First-principles data

Crystal  Space group  System  Method  Remark  Result  experimental value
Mn2Ga3  I4/mmm  -  DFT-r2SCAN  -  computed band gap 0.00 eV  -
KTcO2F  I41/amd  -  r2SCAN+rVV10  -  magnetic moment 0.00 μB per atom  -
cubic perovskite LaScO3  -  -  DFT-r2SCAN  -  V/N 13.3 Å³ per atom  LaScO3 (Pnma): volume = 13.31 Å³/atom (diffraction)
KErBr4  P2/c  -  DFT-r2SCAN  4f levels left out  computed band gap 4.87 eV  -
Li2MgO2  P-3m1  -  DFT-r2SCAN  -  V/N 8.4 Å³ per atom  -
double perovskite La2NiMnO6  P21/c  -  r2SCAN+U  -  volumetric mass density 6.93 g/cm3  -
CuPSe4  C2/c  gap: HSE06, wavelength: 589, thickness: 500  r2SCAN with independent particles and HSE06's gap, where absorption reaches 1 per μm  by direct transitions alone, 0.08 eV above the indirect gap  optical absorption edge taken at α = 1 μm⁻¹ 1.47 eV  -
AgS  C2/m  -  DFT-HSE06  -  computed minimum direct band gap 1.79 eV  -